Computed values

DFT (r2SCAN) run on Ni₅Ga₂C (Cmm2) finished: V/N = 11 Å^3/atom
r²SCAN+rVV10 run on tungsten difluoride dioxide (Cmcm) finished: formation energy from the elements = -2.6 eV/atom
DFT (r2SCAN) run on Sc₄SeS₄ (C222₁) finished: V/N = 20 Å^3/atom
r²SCAN+rVV10 run on radium nitrate (Pa3̄), (100)-oriented surface finished: E_surf = 0.3 J m⁻²
hybrid DFT (HSE06) run on RbLiO (Cmce) finished: V/N = 17 Å^3/atom; vs expt.: RbLiO (Pnma): volume 17.11 Å³/atom (diffraction)
r²SCAN+U run on MnTi₂O₆ (Pbcn), (310)-oriented surface finished: E_ads(H₂O) on a metal or metalloid ion = -1.59 eV, E_ads(NH₃) on a metal or metalloid ion = -1.81 eV, adsorption energy difference (H₂O minus NH₃) at a metal or metalloid cation site = 0.22 eV
DFT (r2SCAN) run on La2Y68Hf3Mo11O144 (P1) finished: net spin moment = 0.0 μB/atom
hybrid DFT (HSE06) run on ZnSi₄N₄ (P2₁/c) finished: theoretical bandgap = 1.0 eV
r²SCAN+rVV10 run on wurtzite MgTe (P63mc) finished: electron DOS mass = 0.19 m0, valence-band DOS effective mass = 1.96 m0, minimum energy separation to the next conduction band for states near the CBM = 0.33 eV, electron effective mass in the lightest direction = 0.19 m0, maximum directional electron effective mass = 0.21 m0, splitting between the spin-up and spin-down conduction band minima = 0.00 eV
DFT (r2SCAN) run on TaAu₂ (Cmcm) finished: elastic shear modulus = 67 GPa, Young's modulus of elasticity = 180 GPa
r²SCAN+rVV10 run on SiB₆CP₆ (R3m) finished: K_0 = 177 GPa
r²SCANh run on K₁₆PdTi₁₅S₄₀ (P1) finished: theoretical bandgap = 2.0 eV
r²SCAN+rVV10 run on zinc phosphorus trisulfide (P1̄) finished: formation energy from the elements = -0.5 eV/atom
DFT (r2SCAN) run on Zr₃₀CoIn₄CBi₁₈ (P31m) finished: formation energy from the elements = -0.5 eV/atom
DFT (r2SCAN) run on Ta₄BTe₈ (Pbam) finished: formation energy from the elements = -0.5 eV/atom
r²SCAN+rVV10, against HSE06's band edges run on CaMgSn₂N₄ (R3̄m), tin-site aluminum finished: E_A − E_V for Al = 0.42 eV, ionisation energy of the defect's deepest level with respect to the closer band edge = 0.42 eV
DFT (r2SCAN) run on LaPd₄B (Pnma), (102)-oriented surface finished: E_surf = 1.4 J m⁻²
r²SCAN+rVV10 run on RbCaAl₃Si₅O₁₆ (P1̄) finished: V/N = 14 Å^3/atom
DFT (r2SCAN) run on HfZr₃Ti₅ (P6̄m2), (101̄3)-oriented surface (remark: on the ZrTi2 side of (10−13), next to Ti and Zr) finished: E_FS(CH₄ dissociation, adjacent fragments, r²SCAN) = -1.43 eV
hybrid DFT (HSE06) run on Ge₁₇Se₂ (P4̄m2) finished: theoretical bandgap = 0.1 eV
DFT (r2SCAN) run on Ag₃Al₂V₃O₁₂ (Ia3̄d) finished: formation energy from the elements = -2.2 eV/atom
r²SCAN+rVV10 run on RuOsTe₄ (P2₁2₁2₁) finished: V/N = 22 Å^3/atom
r²SCAN+rVV10 run on Rb₂InGaTe₄ (I4̄2m) finished: V/N = 35 Å^3/atom
hybrid DFT (HSE06) run on SrMnO3 (Pnma) finished: theoretical E_g (direct) = 4.18 eV; vs expt.: SrMnO3 (4H hexagonal perovskite, P63/mmc): band gap 2.5 eV (film, UV-Vis transmission)